SbF3 (Ama2) was studied in BEEF-vdW, where its computed band gap Eg equals 4.62 eV. Measurements on it find an optical gap of 4.3 eV (UV-vis-NIR absorption edge).
CaGa2SiN4 (I-42m) (at a pressure of 6 GPa) was studied in r²SCAN+D3(BJ) (remark: without LO-TO splitting), where its maximum zone-center phonon frequency (no LO-TO splitting) equals 887 cm^-1.
ordered CdGe0.5Si0.5As1.5P0.5 (P1) was studied in r2SCAN meta-GGA (remark: doubtful), where its ε∞ (isotropic average) equals 12.02 and its mean long-wavelength refractive index equals 3.467.
Within HISS+SOC, BeZnCd2SeTe3 (Amm2) is found to have an average electron effective mass of 0.15 m_e.
Within rev-vdW-DF2, TiCu2Ge (P4/mmm) is found to have a density of states N(E) averaged over approximately EF ± 0.2 eV of 0.604 states/eV per atom and an average Fermi velocity of 3.462 10⁵ m/s.
NaLiBeS2 (Ima2) was studied in HISS, where its computed band gap Eg equals 5.62 eV.
Within SevenNet-l3i5 (machine-learned potential), CaMnF6 (R-3) (under biaxial strain of +1.5% in the (0001) plane, other dimensions fixed) (remark: without LO-TO splitting) is found to have a maximum zone-center phonon frequency (no LO-TO splitting) of 597 cm^-1.
LaIr (P63/mmc) was studied in r2SCAN meta-GGA, where its in-plane ρλ product equals 28.50 10⁻¹⁶ Ω m² and its (ρλ)_c equals 24.02 10⁻¹⁶ Ω m².